[r²SCAN] Au8In2SnPbSb4 (Cmmm), applied [100]–[010] shear of +1.5%: density of states within about 0.4 eV of the Fermi level = 0.413 states/eV per atom, energy relative to the unstrained cell = 0.021 meV/atom, shear stress = 0.017 GPa
[r²SCAN+D3(BJ)] C4F6 (R-3m) (remark: doubtful: two programs disagree under rVV10): volume = 13.6 Å³/atom
[r²SCAN] Ba3Sc4O9 (R-3), -2% biaxial strain in the (0001) plane: mean in-plane stress, positive in tension = -6.337 GPa
[DFT-LDA] SrPb2Te3 (P-3m1) (remark: doubtful: it includes the strain energy of another functional's geometry): formation energy = -0.78 eV/atom
[HSE] HgMgSeTe (P-4m2): calculated band gap = 1.27 eV
[HSE06+D3] C10H8N2 (P21/c), uniaxial strain ∥ [001]: +3%, transverse dimensions constant: mean distance to the nearest neighbour = 1.163 Å, shortest distance from N to its first shell of neighbours = 1.169 Å, longest distance from N to its first shell of neighbours = 1.169 Å
[WC] Sr4BaS5 (I4/mmm): hole mass (harmonic mean over directions) = 0.529 m_e, shear modulus (Hill average) = 32.93 GPa, Young's modulus (Hill average) = 82.05 GPa, elastic constant C11 = 95.08 GPa, elastic constant C12 = 48.23 GPa
[PET-MAD-S 1.6 (machine-learned potential)] Cd5Zn2Se3Te4 (Imm2): formation energy = -0.45 eV/atom
[HSE] BaMn2Al2 (I4/mmm), at the lattice parameters of BaMn2Sn2: calculated band gap = 0.00 eV
[r²SCAN] HfTi5Ga4 (P4/m), at the lattice parameters of HfTi5Si4: mean distance to the nearest neighbour = 2.523 Å, mean distance from the Ga site to its 9 nearest neighbours = 2.620 Å
[PBEsol+DMFT] WFe2AuN (P4/mmm) (remark: not the ground state): largest lasting moment of a d shell in the paramagnet = 1.537 μB, largest instantaneous moment of a d shell = 2.243 μB, mass enhancement of the quasiparticles = 3.307
[SevenNet-l3i5 (machine-learned potential)] VCr2GaB4 (Pmmm) (remark: without LO-TO splitting): highest zone-center phonon = 899 cm-1
[PET-OMat-S (machine-learned potential)] CrAl (Fd-3m), -1.5% (110) biaxial strain: energy relative to the unstrained cell = 5.672 meV/atom, mean in-plane stress, positive in tension = -4.726 GPa
[r²SCAN+D3(BJ)] NbTiMoS6 (P3m1), -1% (0001) biaxial strain: energy relative to the unstrained cell = 3.085 meV/atom, mean in-plane stress, positive in tension = -2.617 GPa
[PBEsol+SOC] NiMoO3 (R-3): magnetic moment = 0.21 μB/atom
[r²SCAN] Y3Pd2Mg7 (R-3m): calculated band gap = 0.00 eV
[r²SCAN] Zn2SnPbAs2Sb2 (C2): lattice constant a = 8.641 Å, lattice constant b = 12.39 Å, lattice constant c = 6.124 Å, density = 6.072 g/cm³, mean distance to the nearest neighbour = 2.578 Å
[rSCAN] FePtPdNi5 (P4/mmm): magnetic moment = 0.88 μB/atom
[GGA-PBEsol] HfZrNi2Si4 (P4mm): density of states within about 0.2 eV of the Fermi level = 0.605 states/eV per atom
[r²SCAN+SOC] MoTaSnS6 (Cm) (remark: doubtful: it includes the strain energy of another functional's geometry): formation energy = -0.80 eV/atom
[r²SCAN] Zn2EuSb2 (P-3m1): calculated band gap = 0.00 eV [experiment: band gap 0.45 eV (295 K)]
[r²SCAN] Y3Sb2Bi (P-3m1): formation energy = -1.32 eV/atom
[PET-OMAD-S (machine-learned potential)] La4IrSeS2 (P2/m), +2.4% [001] uniaxial strain: volume = 25.9 Å³/atom
[HSE] InGa4P4Sb (Imm2): lattice constant a = 3.992 Å, lattice constant b = 20.23 Å, lattice constant c = 5.653 Å, density = 4.650 g/cm³, mean distance to the nearest neighbour = 2.414 Å, shortest distance from Sb to its first shell of neighbours = 2.623 Å